| Crystal | Space group | System | Functional | Remark | Result | experiment |
|---|---|---|---|---|---|---|
| RbW2O6 | Fm-3m, No. 225 | - | PBEsol | - | atomic volume 13.1 Å^3/atom | - |
| SnSe2 | Pa-3 | - | PBE+D3(BJ) | - | calculated bandgap 0.00 eV | SnSe2 (P-3m1): band gap 1.02 eV |
| Bi5SbS9 | - | 2D form, +2% biaxial strain in its plane | HSE03 | - | CBM depth below vacuum 5.45 eV | - |
| ordered Hf0.5Zr0.5C | P4/mmm, No. 123 | +1% uniaxial strain along [001] | LDA | - | electronic density of states near the Fermi level (within about 0.2 eV) 0.143 states/eV per atom; ΔE vs. the undeformed cell 1.831 meV atom⁻¹; uniaxial normal stress (compression negative) 4.895 GPa | - |
| cassiterite (stannic oxide) | - | - | PBE0@PBE | - | calculated bandgap 3.70 eV | band gap 3.47 eV (298 K) |
| Y2GaAlN4 | Pmm2 | - | PET-MAD-S 1.6 (machine-learned potential) | - | atomic volume 13.6 Å^3/atom | - |
| wurtzite GaSb | P63mc | - | PBE | doubtful | elastic constant C44 23.22 GPa; νH 0.252; estimated Vickers hardness (empirical correlation) 4.059 GPa; vL (polycrystal) 3.909 km s⁻¹; speed of sound (shear waves, polycrystal) 2.252 km s⁻¹; Debye temperature from elastic constants 239.6 K | GaSb (F-43m): Knoop hardness 4.5 GPa, longitudinal speed of sound 4.26 km/s (298 K), transverse speed of sound 2.52 km/s, Debye temperature 266 K (referred to 0 K); GaSb (sphalerite, F-43m): Poisson's ratio 0.3 |
| WSbI | P-6m2, No. 187 | at 3 GPa | r2SCAN | - | electronic density of states near the Fermi level (within about 0.2 eV) 0.846 states/eV per atom | - |
| ScNbSb2Cl2 | P-6m2, No. 187 | - | LDA | - | electronic density of states near the Fermi level (within about 0.2 eV) 0.769 states/eV per atom | - |
| InAuO | Cmme | - | AM05 | doubtful: it relaxed to a cell whose proportions differ from the given one's by over 8% | atomic volume 19.4 Å^3/atom | - |
| PtNiSi2 | Pmn21 | +0.8% biaxial strain in the (100) plane | AM05 | - | electronic density of states near the Fermi level (within about 0.2 eV) 0.306 states/eV per atom | - |
| Ge6TeS2Se3 | Cm, No. 8 | - | PBEsol | doubtful: it relaxed to a cell whose proportions differ from the given one's by over 8% | atomic volume 23.9 Å^3/atom | - |
| CoPdCu | P-3m1 | +0.75% biaxial strain in the (0001) plane | SevenNet-0 (machine-learned potential) | - | ΔE vs. the undeformed cell 1.333 meV atom⁻¹; mean biaxial stress (tension positive) 2.115 GPa | - |
| Al2ScInN4 | R3m | - | PBE | - | formation energy per atom -0.89 eV per atom | - |
| CdAl | Pm-3m, No. 221 | - | PBEsol | - | electronic density of states near the Fermi level (within about 0.2 eV) 0.425 states/eV per atom | - |
| Ge2S2SeTe | P3m1, No. 156 | - | PBE+D3(BJ) | - | electronic density of states near the Fermi level (within about 0.2 eV) 0.449 states/eV per atom | - |